{"compound": "ordered Zr0.5Ti0.5O2", "space_group": "I41md", "method": "r2SCAN-L", "calculated largest Eg near the Fermi energy [eV]": 2.453, "calculated gap between the highest occupied and lowest unoccupied levels [eV]": 2.453, "observed": "Zr0.5Ti0.5O2 (alloy, Pbcn): band gap 3.65 eV (diffuse reflectance at room temperature)"}
{"compound": "SrSi7P10", "space_group": "P1", "system": "Te_P (site 10 of 10), x_Te = 10%", "method": "DFT-HSE06", "calculated largest Eg near the Fermi energy [eV]": 0.865, "calculated gap between the highest occupied and lowest unoccupied levels [eV]": 0.000}
{"compound": "manganese iodide (MnI4)", "space_group": "P-1", "system": "neutral V_I (1-fold site), cell size N_atoms = 30", "method": "DFT-HSE06", "remark": "doubtful: the k-mesh, or the interpolation on it, may be too coarse", "calculated largest Eg near the Fermi energy [eV]": 0.300}
{"compound": "Zr2TiGeO8", "space_group": "Cmmm", "method": "DD-RSH-CAM", "calculated largest Eg near the Fermi energy [eV]": 4.504, "calculated gap between the highest occupied and lowest unoccupied levels [eV]": 4.504}
{"compound": "monoclinic WO3", "space_group": "P21/c", "method": "DFT-HSE06", "remark": "doubtful", "calculated largest Eg near the Fermi energy [eV]": 2.818, "calculated gap between the highest occupied and lowest unoccupied levels [eV]": 2.818, "observed": "band gap 2.8 eV (n-type)"}
{"compound": "ordered PbSe0.25Te0.75", "space_group": "Pm", "method": "revTPSS", "calculated largest Eg near the Fermi energy [eV]": 0.272, "calculated gap between the highest occupied and lowest unoccupied levels [eV]": 0.272}
{"compound": "FeSi-type RuSi", "space_group": "P213", "method": "PBEsol0", "calculated largest Eg near the Fermi energy [eV]": 1.583, "calculated gap between the highest occupied and lowest unoccupied levels [eV]": 1.583, "observed": "band gap 0.26 eV (electrical transport)"}
{"compound": "SrBiO3", "space_group": "C2/c", "system": "As substituting for Bi (site 2 of 2), 1 in 8", "method": "DD-RSH-CAM", "calculated largest Eg near the Fermi energy [eV]": 1.724, "calculated gap between the highest occupied and lowest unoccupied levels [eV]": 1.724}
{"compound": "tin titanium oxide (SnTiO3)", "space_group": "P-1", "method": "N12", "calculated largest Eg near the Fermi energy [eV]": 2.065, "calculated gap between the highest occupied and lowest unoccupied levels [eV]": 2.065, "observed": "SnTiO3 (R-3): band gap 1.82 eV (powder, diffuse reflectance)"}
{"compound": "gallium vanadium oxide (GaVO4)", "space_group": "Cmcm", "system": "Ti_V, 1 in every 6 substituted", "method": "DFT-HSE06", "calculated largest Eg near the Fermi energy [eV]": 3.811, "calculated gap between the highest occupied and lowest unoccupied levels [eV]": 0.463, "net magnetic moment of the simulation cell (spin only) [Bohr magnetons]": 1, "highest spin magnetic moment among all atomic sites [Bohr magnetons]": 0.389}
{"compound": "Ba2OTe", "space_group": "P4/nmm", "system": "P_O, 1 in every 8 substituted", "method": "DFT-r2SCAN", "calculated largest Eg near the Fermi energy [eV]": 0.839, "calculated gap between the highest occupied and lowest unoccupied levels [eV]": 0.839, "observed": "undoped Ba2OTe (P4/nmm): optical gap 3.0 eV (approximate value)"}
{"compound": "strontium manganese oxide (Sr2Mn2O5)", "space_group": "Pbam", "system": "Pb_Mn, 1 in every 8 substituted", "method": "PBEsol0", "remark": "not the ground state", "calculated largest Eg near the Fermi energy [eV]": 1.904, "calculated gap between the highest occupied and lowest unoccupied levels [eV]": 1.904, "net magnetic moment of the simulation cell (spin only) [Bohr magnetons]": 27, "highest spin magnetic moment among all atomic sites [Bohr magnetons]": 3.370}
{"compound": "SnI2O6F2", "space_group": "P21", "method": "HSE06+SOC", "calculated largest Eg near the Fermi energy [eV]": 4.903, "calculated gap between the highest occupied and lowest unoccupied levels [eV]": 4.903, "observed": "band gap 4.08 eV"}
{"compound": "ordered Sr0.2Ca0.8S", "space_group": "C2/m", "system": "neutral V_Ca (site 2 of 2), cell size N_atoms = 30", "method": "HSE12", "calculated largest Eg near the Fermi energy [eV]": 3.312, "highest spin magnetic moment among all atomic sites [Bohr magnetons]": 0.206}
{"compound": "orthorhombic SiS2", "method": "DFT-r2SCAN", "calculated largest Eg near the Fermi energy [eV]": 3.125, "calculated gap between the highest occupied and lowest unoccupied levels [eV]": 3.125}
{"compound": "strontium lanthanum niobium nitride (Sr2LaNbN4)", "space_group": "Pmn21", "method": "DFT-HSE06", "calculated largest Eg near the Fermi energy [eV]": 2.707, "calculated gap between the highest occupied and lowest unoccupied levels [eV]": 2.707}